Simulation summary

Calculations on Cl6SnZr [R-3, #148] with GW (G0W0 from r2SCAN) yield a calculated VBM–CBM gap of 3.97 eV.

Calculations on AlBGa2P4 [R3m, #160] with HSE12s yield a calculated VBM–CBM gap of 1.66 eV.

Calculations on Ga5Al2SbAs6 [R3m] (+1% uniaxial strain along [11-20]) with r2SCAN yield a strain energy of 0.831 meV/atom and a uniaxial stress (+ tensile, − compressive) of 1.119 GPa.

Calculations on GaGe3Lu3O14Si [C2/m, #12] with HSE06 (remark: doubtful: it includes the strain energy of another functional's geometry) yield an enthalpy of mixing ΔH_mix from the R-3m end members Lu4SiGe3O14 and Ga4SiGe3O14 of -13.97 meV/atom.

Calculations on MnGa4 [Im-3m] with r2SCAN yield a unit-cell edge length a of 5.572 Å, a density of 6.410 g/cc, a mean NN distance of 2.413 Å, a shortest Mn nearest-neighbour distance of 2.413 Å and a first-shell Mn bond distance (max.) of 2.413 Å. In experiments on it, a = 5.596 Å (cubic PtHg4 type, 300 K, powder X-ray diffraction).

Calculations on W4Nb3 [R-3m] with PET-OMAD-S (machine-learned potential) yield an average volume per atom of 16.4 Å³ per atom.

With PET-MAD-S 1.6+D3(BJ) (machine-learned potential), we obtain for AsPTe3 [Cm, #8] a bulk modulus B_0 of 22 GPa.

With TM, we obtain for MoN2Zn [P63/mmc, #194] ((10-10)-plane biaxial strain: +1.5%) a strain energy of 6.145 meV/atom and a mean in-plane stress σ_∥ (positive = tensile) of 7.227 GPa.

Calculations on Pt2SrZr [P4/mmm, #123] with LDA yield a formation enthalpy of -0.91 eV atom⁻¹.

Calculations on Al6CuTa [P4/mmm, #123] with PET-MAD-S 1.6 (machine-learned potential) yield a lowest zone-center optical phonon frequency (negative if imaginary) of 57.70 1/cm.

With LDA, we obtain for MgLaRhSi2 [I-4m2] a D(E) averaged from about 0.2 eV below to about 0.2 eV above E_F of 0.423 states/eV per atom.

With r2SCAN, we obtain for CaCdN4Si2 [I-4, #82] (at the lattice parameters of CaZnSi2N4) (remark: doubtful) a refractive index difference n_e − n_o of -0.045.